1. Al₄Ga₂P₃As₃ in Pm, biaxial ε∥ = -0.5%, (001) plane: r2SCAN maximum first-shell bond length around aluminum 2.454 angstrom, lattice strain perpendicular to the (001) planes 0.229 %
2. ordered Ba₀.₅Ca₀.₅Cu₄P₂ in C2/m: r²SCAN-L (remark: doubtful: it includes the strain energy of another functional's geometry) ΔHf -0.41 eV per atom
3. Sr₂Ca₂AsBiO in I4mm, biaxial ε∥ = +3%, (110) plane: HSE06 strong-absorption onset (α = 10 μm⁻¹) 2.509 eV, reflectance R at λ = 589 nm 27.87 %, n at 589 nm 3.224, n at 193 nm 1.302, 193 nm extinction coefficient 1.794
4. silver tin bismuth telluride (AgSnBi₂Te₄) in P2/m: PET-MAD-S 1.6 (machine-learned potential) lowest zone-center optical phonon frequency (negative if imaginary) 26.05 cm-1
5. Mn-Cu-Ga compound MnCu₂Ga in Fm3̄m, starting from the Fm-3m structure: WC DOS within ~0.2 eV of EF 0.334 states/eV per atom, mean Fermi velocity ⟨vF⟩ 7.460 10⁵ m/s, spin polarisation in the vicinity of the Fermi level -0.37 %, maximum local spin moment 3.457 μB
6. corundum-type Ta₂Mg₄O₉: TPSSh computed VBM–CBM gap 5.37 eV
7. CS₁₄ in R3̄m, under 1.5 GPa: HSE06+D3(BJ) cell volume per atom 22.5 Å^3/atom; vs observed: CS14 (R-3m) at ambient pressure: volume = 25.30 Å³/atom (diffraction)
8. lead hafnium niobium selenide (Pb₂HfNbSe₆) in P4/mmm: revTPSS cell volume per atom 26.6 Å^3/atom
9. C₆H₁₈Si₂Se in C2/c: r²SCAN+D3(BJ) me* 0.50 m_0
10. CuNa₅O₂Te in P4/mmm: PBEsol K0 34 GPa
11. zirconium vanadium silicide (Zr₂VSi₂) in P4/mbm: r2SCAN ΔHf -0.81 eV per atom
12. La-Lu-Ni-Ga compound LaLuNi₄Ga₂ in P6̄m2: mBEEF cell volume per atom 16.6 Å^3/atom
13. tin platinum oxide (SnPtO₄) in Cmmm, biaxial ε∥ = -0.75%, (100) plane: HSEsol cell volume per atom 11.0 Å^3/atom
14. tin hafnium molybdenum sulfide (SnHfMoS₆) in P3m1: r²SCAN+rVV10 DOS within ~0.2 eV of EF 0.194 states/eV per atom
15. Fe₂Ta₂LaSr₃O₁₂ in P1, FM spin arrangement: BEEF-vdW DOS within ~0.4 eV of EF 0.267 states/eV per atom, spin polarisation in the vicinity of the Fermi level -99.80 %, maximum local spin moment 3.822 μB
16. Rh2O3(II)-type In₂O₃, +3.6% shear, axes [001] and [010]: PBEsol (remark: doubtful: two programs disagree under PBEsol) hole effective mass (harmonic mean over directions) 2.332 m_0